hybrid DFT (HSE06) predicts that ordered MnS0.25Se0.75 (Cm, #8) (remark: not the ground state) has a net moment of 2.5 μB per atom.
GW (G0W0@PBE) gives AlBa2O3Br (P4/nmm, #129) a calculated smallest direct gap of 5.115 eV.
MS-PBEl gives ScGaZnO4 (R3m) (+0.75% biaxial strain in the (0001) plane) a volume of 12 Å³ per atom.
DFT-PBEsol gives PdV8 (I4/mmm, #139) (pressurized to 4.5 GPa) a density of states within about 0.2 eV of the Fermi level of 1.001 states/eV per atom.
hybrid DFT (HSE06) gives RuAl2 (Fddd) (+1% biaxial strain in the (100) plane, other dimensions held) a calculated band gap of 0.5 eV. As measured, unstrained RuAl2 (Fddd) has a band gap of 0.3 eV (polycrystal, 95% dense, Arrhenius fit of resistivity above 500 K).
DFT (LDA) predicts that Ga2In2NP2As (Pmm2, #25) has a volume of 20 Å³ per atom.
DFT (r2SCAN) predicts that HfZr2GeO8 (Cmm2) has a volume of 12 Å³ per atom.
DFT-PBEsol gives Sr2C3 (Pnnm) a volume of 20 Å³ per atom.
DFT-PBEsol gives AgNaTe (P6_3/mmc, #194) a shear modulus (Hill average) of 13.72 GPa, a Young's modulus (Hill average) of 35.88 GPa, an elastic constant C11 of 92.27 GPa, an elastic constant C12 of 53.17 GPa and an elastic constant C13 of 16.21 GPa.
HSE03+SOC predicts that Ti3ZrHf2N6 (C2/m, #12) (under uniaxial strain of +1.6% in the [100] direction, other dimensions fixed) has a calculated band gap of 0.0 eV.
HSE12 gives Hf3ZrV4Ge4 (I4mm) a density of states within about 0.4 eV of the Fermi level of 0.290 states/eV per atom and an energy of mixing from HfVGe and ZrVGe in the P4/nmm structure of -0.146 meV/atom.
DFT (r2SCAN) predicts that Zn2Mg2SSe3 (P3m1, #156) has a volume of 24 Å³ per atom.
BEEF-vdW gives ordered SnSb1.5As1.5 (Fmm2, #42) a volume of 29 Å³ per atom.
DFT-PBEsol gives SiGe2S6 (Fdd2) an energy of formation of -0.5 eV per atom.
DFT (r2SCAN) predicts that GaAl2Zn9 (P-1, #2) has an energy of formation of 0.0 eV per atom.
r2SCAN+D3(BJ)+SOC predicts that HfCu2As2 (P-3m1, #164) has a density of states within about 0.2 eV of the Fermi level of 0.123 states/eV per atom.
PBEsol+DMFT gives ZrCoSi2 (R-3m) a largest lasting moment of a d shell in the paramagnet of 0.113 μB, a largest instantaneous moment of a d shell of 1.313 μB and a mass enhancement of the quasiparticles of 1.154.
HISS predicts that Ag2ScSi2 (I4/mmm, #139) has a density of states within about 0.2 eV of the Fermi level of 0.183 states/eV per atom.
DFT-PBEsol predicts that Ta3AuZn2 (P4/mmm) (remark: without LO-TO splitting) has a top optical phonon of 235 cm⁻¹.
DFT (r2SCAN) gives ordered Na0.4K0.6Br (C2/m, #12) (lattice parameters set to Na2Tl3Br5 values) a mean distance to the nearest neighbour of 3.115 Å and a mean distance from the K site to its 6 nearest neighbours of 3.272 Å.
PET-MAD-S 1.6 (machine-learned potential) predicts that AlLaBr6 (Fm-3m, #225) (remark: without LO-TO splitting) has a top optical phonon of 241 cm⁻¹.
AM05 gives SnGaZn5 (P4/mmm, #123) a density of states within about 0.2 eV of the Fermi level of 0.329 states/eV per atom.
DFT-PBEsol gives In2GaAl2P5 (I-4m2) a hole mass (harmonic mean over directions) of 0.243 m_e, a shear modulus (Hill average) of 40.33 GPa, a Young's modulus (Hill average) of 103.2 GPa, an elastic constant C11 of 140.3 GPa and an elastic constant C12 of 34.17 GPa.
hybrid DFT (HSE06) predicts that B2Al4P5As (P3m1) has an energy of formation of -0.3 eV per atom.
rev-vdW-DF2 predicts that BaSe3 (C2/m, #12) (remark: without LO-TO splitting) has a top optical phonon of 164 cm⁻¹.
PET-MAD-S 1.6 (machine-learned potential) gives YRb3Cl6 (R-3, #148) a shear modulus (Hill average) of 4.58 GPa, a Young's modulus (Hill average) of 12.38 GPa, an elastic constant C11 of 26.95 GPa, an elastic constant C12 of 14.00 GPa, an elastic constant C13 of 8.48 GPa and an elastic constant C33 of 15.88 GPa.
DFT (r2SCAN) gives Hg2NiCo (P4/mmm, #123) (remark: not the ground state; without LO-TO splitting) a top optical phonon of 178 cm⁻¹.
DFT-PBEsol predicts that Tl2VF4 (I4/mmm, #139) (+0.8% equibiaxial strain in (001)) (remark: without LO-TO splitting) has a top optical phonon of 443 cm⁻¹.
mTASK gives 3R-InSe (-1.2% equibiaxial strain in (0001)) a calculated band gap of 1.9 eV. In experiments on unstrained InSe (layered bulk crystal, polytype not specified, R3m), the band gap is 1.35 eV (optical transmission).
GW (G0W0@HSE06) predicts that Zn2SnCdTe4 (I-4, #82) has a calculated smallest direct gap of 2.030 eV.
r2SCAN+rVV10 predicts that Ti3S2Te4 (P3m1, #156) (pressurized to 6 GPa) has a volume of 22 Å³ per atom.
HISS predicts that SrTiPt2Ga (I-4m2) (-1.5% biaxial strain in the (001) plane) has a calculated band gap of 0.0 eV.